r2SCAN predicts that SrAu2O4 [I41/a] has a D_calc of 9.21 g/cc, a decomposition energy (negative if stable) of -220 meV per atom and an E_coh per atom of 4.10 eV per atom. r2SCAN predicts that K2Ge(IO3)6 [P3] (remark: without LO-TO splitting) has an ω_max(Γ) of 846 1/cm. r2SCAN, of the electrons alone predicts that thallous fluoride-II has an optical birefringence of 0.055 and an index of refraction (n) of 2.110. As measured, it has a refractive index of 2.055 (at 589 nm). PBEsol, Reuss's bound at 300 K gives YZn4Al4P8 [P3m1] a PBEsol Reuss bulk modulus KR at 300 K of 81.4 GPa. r2SCAN predicts that Mg3Au2Sn3 [Imm2] has an enthalpy of formation of -0.3 eV per atom. a calculation of effective masses (r2SCAN on HSE06's structure, without spin-orbit coupling) predicts that Ca4GeS5 [I4/mmm] has a mean hole effective mass mh* of 0.20 m₀, a DOS effective mass of electrons mde of 0.94 m₀, a minimum directional electron effective mass of 0.16 m₀, an energy separation to the next conduction band at the CBM of 0.47 eV, a hole DOS mass of 0.87 m₀ and an effective hole mass mh* along the direction of smallest mass of 0.13 m₀. r2SCAN predicts that LiCaSb [Pnma] has a mh* along the heaviest direction of 0.66 m₀, an energy separation between the highest and second-highest valence bands at the VBM k-point of 0.22 eV, a closest approach in energy of the next band to the lowest conduction band in the vicinity of the CBM of 0.00 eV, a smallest energy separation to the next band among states near the valence band maximum of 0.14 eV and a r2SCAN mean effective mass m* of the heavier carrier type of 0.47 m₀. DD-RSH-CAM with spin-orbit coupling gives rubidium germanium tribromide [R3m] a theoretical band gap Eg of 1.6 eV. As measured, RbGeBr3 (perovskite) has a band gap of 2.74 eV. r2SCAN gives HoCuPF [P4/nmm] (temperature: 300, doping: 20) (remark: 4f levels left out) an n-type conductivity mass at 300 K and a doping level of 10²⁰ cm⁻³ of 0.27 m₀, a complexity factor (n-type, 10²⁰ carriers/cm³, 300 K) of 1.4, a conductivity effective mass at a hole concentration of 10²⁰ cm⁻³ and 300 K of 0.47 m₀, a p-type Fermi surface complexity factor Nv*K* at 10²⁰ cm⁻³ and 300 K of 3.6 and a doping-optimized p-type power factor along the most favorable axis at 300 K for a 10 fs scattering time of 12.8 μW/(cm K²). r2SCAN predicts that CsLiF2 [C2/c] has a theoretical lowest direct bandgap of 7.43 eV. r2SCAN+rVV10 predicts that MgSiO2(OH)2 [P2_1/c] has an enthalpy of formation of -2.2 eV per atom. r2SCAN predicts that CaMgCu2As2 [P-3m1] has a D_calc of 5.22 g/cc, an E_coh per atom of 3.56 eV per atom and a DOS at EF of 0.018 per eV per atom. r2SCAN+U predicts that manganese(IV) fluoride [I-42d] (temperature: 300) has a relative weight of four-phonon processes in the scattering of heat-conducting phonons at 300 K (r2SCAN+U Boltzmann transport) of 44 % and a mean free path at which the normalized cumulative κph reaches 0.5 at 300 K in r²SCAN+U BTE calculations of 11.7 nm. r2SCAN gives Li2MgGeS4 [I-4] a D_calc of 2.37 g/cc, a decomposition energy (negative if stable) of 2 meV per atom and an E_coh per atom of 3.77 eV per atom. r2SCAN with independent particles and HSE06's gap gives LiCa3NbN4 [P-1] (gap: HSE06, wavelength: 800, thickness: 500) a polarization anisotropy of the absorption onset of 0.16 eV, an α(800 nm) of 0.00 per μm, a maximum theoretical power conversion efficiency (PCE) of a solar absorber layer 500 nm thick of 2.0 %, an independent-particle electronic dielectric constant of 5.32 and an Abbe number of 12.9. r2SCAN predicts that Li2FeO3 [C2/m] has a net magnetization of 0.0 Bohr magnetons per atom. r2SCAN+rVV10 predicts that niobium trisulphide [Pnma] has a D_calc of 3.88 g/cc, a decomposition energy (negative if stable) of 34 meV per atom and an E_coh per atom of 4.94 eV per atom. As measured, NbS3 (distorted ZrSe3 type, P-1) has a density of 4.143 g/cm³. r2SCAN+rVV10 predicts that TlPbI3 [Cmcm] has a mean atomic volume of 41 Å³/atom. In the lab, it shows a volume of 40.81 Å³/atom (diffraction). at 0 K, the Pockels tensor gives Na2SbAsSe4 [P-1] a largest clamped electro-optic coefficient of 0.00 pm/V, a maximum clamped electro-optic figure of merit n³r/ε (ε along the field) of 0.00 pm/V and a maximum clamped electro-optic figure of merit n³r of 0.00 pm/V. r2SCAN predicts that CsCl-type HoCd has a mean atomic volume of 25 Å³/atom. r2SCAN+rVV10, from the optical spectrum gives Tl2HgGaTe5 [Imm2] a plasma frequency ωp of the free electrons of 4.11 eV. r2SCAN+rVV10 gives BaSn2P2 [R-3m] an enthalpy of formation of -0.6 eV per atom. HSE06 gives Ni3MnO4 [Cmmm] a mean atomic volume of 10 Å³/atom. r2SCAN gives Zr3B4C [R-3m] a mean atomic volume of 11 Å³/atom.